DFT results

Y2AgGa [P4/mmm], on the lattice of Y2CuGa by DFT (PBEsol) → in-plane ρλ product 17.09 10⁻¹⁶ Ω m², ρλ along the c-axis 14.66 10⁻¹⁶ Ω m²
Na2Ca2SeTeF2 [P4mm] by hybrid DFT (HSE06) → stiffness matrix element C13 29.56 GPa, stiffness matrix element C33 74.68 GPa, stiffness matrix element C44 11.29 GPa, Poisson's ratio ν_H in the Hill approximation 0.329, polycrystalline longitudinal sound velocity 4.263 km s⁻¹, polycrystalline transverse sound velocity 2.154 km s⁻¹
SnCaSr2Te2Se2 [P2/m], +2.4% [001]/[010] shear strain by N12 → average electronic part of the relative permittivity 7.714, zero-frequency electronic refractive index (directional average) 2.777
MgSiPSb [I212121] by MACE-MPA-0+D3(BJ) (machine-learned potential) → ΔE_f -0.16 eV/atom
NbTaS2Se2 [P3m1] by r2SCAN+D3(BJ) → calculated band-gap energy 0.00 eV
Ga3In2As4Sb [R3m] by hybrid DFT (HSE06) → ΔE_f -0.35 eV/atom
YSc2InN4 (yttrium scandium indium nitride) [Pmmm] by TASK (remark: doubtful) → harmonic mean of the directional hole effective masses 0.573 m₀
ScAlWO6 (scandium aluminum tungsten oxide) [P-31c] by DFT (PBEsol) → stiffness matrix element C13 118.9 GPa, stiffness matrix element C33 279.0 GPa, stiffness matrix element C44 112.6 GPa, Poisson's ratio ν_H in the Hill approximation 0.274, polycrystalline longitudinal sound velocity 7.414 km s⁻¹, polycrystalline transverse sound velocity 4.135 km s⁻¹
IrCu2 [P-62m] by r2SCAN+rVV10 → average volume per atom 12.8 Å^3/atom
In3GaAlN5 (indium gallium aluminum nitride) [R3m], (10-10)-plane biaxial strain: +1.5% by DFT (r2SCAN) → frequency of the lowest Γ-point optical mode (negative values denote imaginary frequencies) 58.45 cm-1
Sc3Si (scandium silicide) [Pm-3m] by SevenNet-0 (machine-learned potential) → ΔE_f -0.42 eV/atom
YSbO3 [R3m], under 1.5 GPa by DFT (PBEsol) (remark: without LO-TO splitting) → top zone-centre optical mode 664 cm-1
GaAlBSb3 [Imm2] by DFT (PBEsol) → ΔE_f 0.19 eV/atom
Zr2N2S [P-3m1] by DFT (r2SCAN) → density ρ 5.515 g/cm³, average nearest-neighbor distance ⟨d_NN⟩ 2.275 angstrom, cell parameter a 3.619 angstrom, lattice parameter c 6.438 angstrom, average distance from the Zr site to its 4 nearest neighbors 2.148 angstrom [observed: a = 3.605, c = 6.412 Å (diffraction)]
Nb3TaAsSb3 [Pmm2] by PET-OMat-S (machine-learned potential) (remark: without LO-TO splitting) → top zone-centre optical mode 244 cm-1
InGa2AlAs4 (indium gallium aluminum arsenide) [Amm2], uniaxially strained by -2% along [100] by PET-OMat-S (machine-learned potential) → elastic strain energy 2.856 meV per atom, σ (uniaxial, tension positive) -1.840 GPa